ordered In0.2Al0.8P0.8Sb0.2 (No. 160) | DFT-r2SCAN | theoretical min. direct gap 1.124 eV
Mg2AlBiO6 (No. 146), (0001) plane strained biaxially by +0.8% | HSEsol | theoretical min. direct gap 3.223 eV
chalcopyrite AGSe | HSE06@PBE | theoretical min. direct gap 1.313 eV; vs measured: band gap 1.83 eV
ordered Mg0.25Zn0.75O (No. 6), +1.5% [001] uniaxial strain, lateral dimensions fixed | HSE06@PBE | theoretical min. direct gap 3.062 eV; vs measured: Mg0.25Zn0.75O (alloy, P63mc): band gap 3.83 eV (film, optical absorption)
Y4Ti3O12 (No. 148), with the lattice vectors of La4Ti3O12 | DFT-HSE06 | theoretical min. direct gap 4.153 eV
Cs2RbAsF6 (No. 225), (110) plane strained biaxially by +2.4% | DFT-PBEsol | theoretical min. direct gap 4.448 eV
ZrClI3 (No. 186) | vdW-DF | theoretical min. direct gap 2.504 eV
ordered In0.25Al0.75P (No. 38), (100) plane strained biaxially by +2% | OFR2 | theoretical min. direct gap 1.413 eV
Mg4Ge3Se5Te2 (No. 160), (0001) plane strained biaxially by -1% | mBEEF | theoretical min. direct gap 1.287 eV
ordered Hf0.5Ti0.5S1.5Se0.5 (No. 6) | HSE06+D3 | theoretical min. direct gap 0.931 eV
orthorhombic benzene (C6H6), (010) plane strained biaxially by +0.75% | HSE06+D3(BJ) | theoretical min. direct gap 5.519 eV | reciprocal of the direction-averaged inverse hole effective mass 2.360 m₀ | strain energy per atom 0.045 meV/atom | avg. in-plane stress (+ = tension) 0.045 GPa; vs measured: unstrained C6H6 (Pbca): band gap 8.0 eV (upper end of the quoted range of measured gaps)
C4H6N2O2Ge (No. 59) | DD-r2SCANH | theoretical min. direct gap 9.094 eV
SnGe2SeTe2 (No. 139) | B3LYP (remark: doubtful) | theoretical min. direct gap 0.896 eV
Sn4SiCGe4 (No. 1), (001) plane strained biaxially by -0.5% | DFT-HSE06 | theoretical min. direct gap 0.493 eV
GaNbF8 (Cmmm) | rSCAN | theoretical min. direct gap 3.829 eV
In2Ga5P7 (No. 160), +1.5% strain applied along the [0001] axis | DFT-HSE06 | theoretical min. direct gap 1.719 eV
ordered In0.5Al0.5P0.5As0.5 (No. 156) | DFT-PBEsol | theoretical min. direct gap 0.784 eV
ordered AcLu2O4I0.5Br0.5 (No. 139) | DFT-HSE06 | theoretical min. direct gap 3.081 eV
C40 molybdenum disilicide, -3% strain applied along the [0001] axis | DFT-HSE06 | theoretical min. direct gap 0.997 eV | strain energy per atom 15.91 meV/atom | σ_uniaxial (tensile > 0) -13.25 GPa
CuGaSi2O6 (No. 146) | DFT-PBEsol | theoretical min. direct gap 0.548 eV
AuAgF6 (No. 149) | r2SCAN50 | theoretical min. direct gap 3.702 eV
TlYbF3 (No. 221) | DFT-PBEsol (remark: 4f levels left out) | theoretical min. direct gap 4.224 eV
SnTeS4 (P-1), -0.5% biaxial strain in the (100) plane | r2SCAN+D3(BJ) | theoretical min. direct gap 1.086 eV
ordered In0.375Ga0.5Al0.125As (No. 6), (010) plane strained biaxially by -1% | DFT-HSE06 | theoretical min. direct gap 0.811 eV
ScGe2BiTe5 (No. 156), -3% (0001) biaxial strain, out-of-plane dimension fixed | DFT-HSE06 | theoretical min. direct gap 0.847 eV
BaBiSbB2O7 (No. 146) | RS-DDH | theoretical min. direct gap 4.700 eV
C4H6N2S2Ge (No. 59) | HISS | theoretical min. direct gap 5.135 eV
Ge4Si7C (P3m1), -1.5% biaxial strain in the (0001) plane | HISS | theoretical min. direct gap 0.307 eV | strain energy per atom 6.425 meV/atom | avg. in-plane stress (+ = tension) -3.707 GPa
BTe (No. 42), +2.25% [010]/[100] shear strain | M08-HX (remark: doubtful: the k-points may have missed a band edge, or a crossing of bands) | theoretical min. direct gap 5.414 eV
Sc2Te3 (scandium(III) telluride) (No. 70) | DFT-HSE06 | theoretical min. direct gap 0.399 eV
C46H54Si2 (No. 2) | HSE06+D3(BJ) (remark: doubtful: the cell isn't fully relaxed) | theoretical min. direct gap 1.825 eV | reciprocal of the direction-averaged inverse hole effective mass 2.259 m₀
CsKSe (P4/nmm) | rMS-RPBEl | theoretical min. direct gap 2.525 eV